DFT results

LDA run on SnHfSi2O8 [Cmmm] finished: hole mass (harmonic mean over directions) = 1.508 m_e
r2SCAN+rVV10 run on W2Nb2SSe7 [P3m1, trigonal] finished: formation energy = -0.8 eV/atom
PBEsol run on La2PtZnSi2 [P-6m2] finished: bulk modulus = 92 GPa
r2SCAN run on HfSb2 [I4/mmm] finished: volume = 23 Å³/atom [experiment: HfSb2 (Pnnm): volume 24.00 Å³/atom (diffraction)]
MS0 run on TiMo3 [Fm-3m, cubic] finished: volume = 16 Å³/atom
PBEsol+SOC run on Ti2AuAgAl2 [P-6m2, hexagonal] (remark: doubtful: it includes the strain energy of another functional's geometry) finished: formation energy = -0.4 eV/atom
PET-OMAD-S (machine-learned potential) run on Ta3Mo2Rh [P4/mmm, tetragonal] finished: elastic constant C44 = 65.75 GPa, Poisson's ratio (Hill average) = 0.351, longitudinal speed of sound in a polycrystal = 4.745 km/s, transverse speed of sound in a polycrystal = 2.271 km/s, elastic Debye temperature = 300.9 K
HSE06 run on CaS2 [I4/mcm, tetragonal], at the lattice parameters of SrS2 finished: computed band gap = 2.2 eV
PBEsol run on BaZn2GeSi [I4mm, tetragonal] (remark: without LO-TO splitting) finished: highest zone-center phonon = 313 cm-1
PBEsol run on CaLaIn4 [Imm2], -2% uniaxial strain along [100] (remark: without LO-TO splitting) finished: highest zone-center phonon = 164 cm-1
PET-OMAD-S (machine-learned potential) run on La2YGa [P4/mmm, tetragonal] (remark: without LO-TO splitting) finished: highest zone-center phonon = 149 cm-1
PBEsol run on PtNiGe2Si2 [R-3m, rhombohedral], +1.2% strain applied along the [0001] axis finished: computed band gap = 0.0 eV
PBEsol run on NaLi3Cl2I2 [C2, monoclinic] finished: lowest optical phonon at the zone centre (negative if imaginary) = 47.02 cm⁻¹, mean electronic relative permittivity = 2.897, long-wavelength refractive index (mean over directions) = 1.702
PET-OMat-S (machine-learned potential) run on Mg4Zn2S4TeSe [Cm], +4.5% shear strain between [001] and [010] finished: energy relative to the unstrained cell = 2.628 meV/atom, shear stress = 0.774 GPa
PBEsol run on LaPt3P [P4mm, tetragonal] finished: elastic constant C33 = 296.2 GPa, elastic constant C44 = 74.67 GPa, Drude plasma energy (mean over directions) = 3.727 eV, Drude plasma energy (in the basal plane) = 3.619 eV, Drude plasma energy (along c) = 3.934 eV, resistivity times mean free path, ρλ (mean over directions) = 16.57 10⁻¹⁶ Ω m²
r2SCAN+D3(BJ) run on Bi2Br4ICl [Cm, monoclinic] finished: computed band gap = 3.0 eV
PBEsol run on LiNbIrTl [F-43m] finished: electron effective mass = 0.36 m_e
optB88-vdW run on CoPS [Pmn2_1, orthorhombic], +1% strain applied along the [100] axis finished: energy relative to the unstrained cell = 0.895 meV/atom, uniaxial stress, positive in tension = 2.200 GPa
HSE06 run on InGa2N2As [Imm2, orthorhombic] finished: density of states within about 0.2 eV of the Fermi level = 0.075 states/eV per atom, shear modulus (Hill average) = 52.91 GPa, Young's modulus (Hill average) = 138.7 GPa, Poisson's ratio (Hill average) = 0.311, Vickers hardness (empirical estimate) = 7.990 GPa, longitudinal speed of sound in a polycrystal = 5.575 km/s
PET-MAD-S 1.6 (machine-learned potential) run on L12 TiAl3 [Pm-3m] finished: volume = 16 Å³/atom
SevenNet-0 (machine-learned potential) run on MgMnGe [P4/nmm, tetragonal] finished: highest zone-centre vibration of the computed cell = 219.0 cm⁻¹
PET-MAD-S 1.6 (machine-learned potential) run on Y2ZnAl6 [C2/m, monoclinic] finished: bulk modulus = 74 GPa
PBEsol run on CuBS2 [I-42d], +1% uniaxial strain along [110], other dimensions held finished: static dielectric constant = 10
PBEsol run on TiPdAl [P63/mmc] finished: volume = 15 Å³/atom
r2SCAN run on Ga5AlN2P4 [P3m1], -1.6% biaxial strain in the (11-20) plane finished: strain normal to the (11-20) plane = 1.161 %
PBEsol run on Cu2HgGeS2Te2 [Fmm2, orthorhombic], +1.6% biaxial strain parallel to (010) finished: lowest optical phonon at the zone centre (negative if imaginary) = 23.44 cm⁻¹
PBEsol run on Zn7S2Se2Te3 [R3m, rhombohedral] finished: bulk modulus = 60 GPa
HISS run on Ti2N [Cmcm, orthorhombic] finished: density of states within about 0.2 eV of the Fermi level = 0.328 states/eV per atom
WC run on Eu3InO [Pm-3m] finished: density of states within about 0.2 eV of the Fermi level = 2.735 states/eV per atom, spin polarisation near the Fermi level = 66.04 %, largest spin moment on one atom = 6.714 μB
PBEsol run on GaAlP2 [P-4m2, tetragonal], external pressure of 3 GPa finished: volume = 20 Å³/atom
BEEF-vdW run on MgAuCuSn [F-43m] finished: lowest optical phonon at the zone centre (negative if imaginary) = 70.95 cm⁻¹
r2SCAN run on Lu2In2S [R-3m, rhombohedral] finished: lowest optical phonon at the zone centre (negative if imaginary) = 50.37 cm⁻¹